DD-RSH-CAM with spin-orbit coupling gives Cd2GeSiP4 in I-4 a calculated E_g^dir − E_g (DD-RSH-CAM) of 0.00 eV.

r2SCAN+rVV10 gives Cs2TlBiS3 (cesium thallium bismuth sulfide) in #62 a mean surface energy of the equilibrium morphology of 0.23 J/m2, a flatness of the crystal's equilibrium form of 1.05, a particle elongation (Gibbs–Wulff construction) of 1.02, a Wadell sphericity of the Wulff polyhedron of 0.96 and a 5 nm particle formation energy of -0.790 eV/atom.

DD-RSH-CAM with r2SCAN's spin-orbit coupling gives Cd2GeAs4 in #62 a calculated energy gap of 0.70 eV.

r2SCAN+rVV10 predicts that the Cu-Cd compound CuCd3 in #194 has a total magnetic moment per atom of 0.00 Bohr magnetons per atom.

RPBE gives a (0001) slab of Y-Hf-Pd compound YHfPd6 in #166 an oxygen adsorption energy calculated with the RPBE functional of 0.48 eV.

hybrid DFT (HSE06) gives La4In2Se7 in P21/m a calculated lowest direct bandgap of 1.57 eV.

DFT-PBEsol predicts that SmYGe2 (samarium yttrium germanide) in #31 has an atomic volume of 22.6 Å3/atom.

DFT (r2SCAN) gives NiAu30ZnTl16As4P28 in Pm a total magnetic moment per atom of 0.00 Bohr magnetons per atom.

DFT (r2SCAN) gives TiAs2 in Pnma a calculated density of 6.50 g/cm³, an E_hull (compound itself excluded from the hull) of 19 meV per atom, a cohesive energy (E_coh) of 4.15 eV/atom and a Fermi-level density of states of 0.19 per eV per atom.

r2SCAN+rVV10 gives KNa2Te (potassium sodium telluride) in #160 (remark: with most of the surface rearranged) a mean surface energy of the equilibrium morphology of 0.17 J/m2, a percentage area of the main crystallographic form in the equilibrium habit of 47 %, a flatness of the crystal's equilibrium form of 1.28, a particle elongation (Gibbs–Wulff construction) of 1, a Wadell sphericity of the Wulff polyhedron of 0.90 and a 5 nm particle formation energy of -0.658 eV/atom.

DFT (r2SCAN) predicts that KCuO2 (potassium copper oxide) in #63 has a calculated energy gap of 1.27 eV.

r2SCAN+U gives a neutral Ni vacancy (V_Ni) in Ni5O8 (nickel oxide) in #166 (Ni-rich) a defect formation enthalpy ΔH_f of 4.91 eV.

hybrid DFT (HSE06) gives LiCuSi2B12 in #7 a calculated lowest direct bandgap of 2.69 eV.

DFT (r2SCAN) gives the (01-12) surface of CsY2Si2Te2 in P-3m1 a surface energy of 0.39 J/m2.

r2SCAN+rVV10 gives HgGa4As4Se in #160 a modulus of elasticity in shear of 38 GPa and an E of 97 GPa.

PBEsol ΔSCF, scaled to measurement gives YMgBePN4 in #82 an estimated lowest 4f→5d absorption energy of Ce³⁺ of 2.61 eV.

hybrid DFT (HSE06) gives Zn4PSeSCl in #59 a heat of formation of -0.78 eV/atom.

r2SCAN+rVV10 predicts that Sr3GeO5 in #130 has a heat of formation of -2.85 eV/atom.

DFT (r2SCAN) gives FeTi2O5 (iron titanium oxide) in #63 a modulus of elasticity in shear of 62 GPa and an E of 168 GPa.

r2SCAN+U gives Ni3Ge3V2O12 in #12 an atomic volume of 10.4 Å3/atom.

DFT (r2SCAN) predicts that a (0001) slab of Ba7Ta6O21 (barium tantalum oxide) in #194 (remark: on (0001), next to Ba, O and Ta) has a r²SCAN barrier height ΔE‡ for dissociating adsorbed H2 of 2.10 eV, a DFT-r2SCAN reaction barrier for H2 dissociation starting from the free molecule and clean surface of 1.98 eV and an E_TS for H2 dissociation in r2SCAN of 1.98 eV.

DFT (r2SCAN) predicts that a (111) slab of Sr2GdOsO6 (strontium gadolinium osmium oxide) in #12 (remark: with the H2O split) has an adsorption energy E_ads of H2O on a surface metal or metalloid cation of -2.11 eV and a CO adsorption energy minus H2O adsorption energy on a metal/metalloid cation of 0.55 eV.

DFT (r2SCAN) gives a Lu3CuSiS7(10-10) slab in #173 (remark: perhaps lowered by a distortion) a surface energy of 0.69 J/m2.

DFT (r2SCAN) predicts that a Sc2Al2S2F7(001) slab in #139 has a work function of 2.64 eV.

hybrid DFT (HSE06) gives NaAsS2 in #148 an atomic volume of 25.4 Å3/atom. As measured, NaAsS2 (P21/c) has a volume of 23.00 Å³/atom (diffraction).

r2SCAN+rVV10 gives Os2SiS3 in #2 a total magnetic moment per atom of 0.00 Bohr magnetons per atom.

HSEsol predicts that Pb16PdZr3Ti12O48 in #99 has an atomic volume of 12.7 Å3/atom.

the study of adsorption in HSE06+D4 (starting from r2SCAN's structures) gives a (0001) slab of Sc2Ta3Hg2C4 (scandium tantalum mercury carbide) in #166 a HSE06-D4 E_ad of O of 1.89 eV.

DFT (r2SCAN) gives a (111) slab of Nb-Al compound Nb4Al in #69 a surface energy of 2.33 J/m2.

DFT (r2SCAN) gives Li3Ag4Cd6In7S20 in I-4 a calculated lowest direct bandgap of 0.45 eV.

DFT-PBEsol predicts that a (0001) slab of AlTi6O3 (aluminum titanium oxide) in #194 has a surface energy of 1.89 J/m2.

r2SCAN+rVV10 gives K3Li2Ag4Sb3S12 in #82 an atomic volume of 24.2 Å3/atom.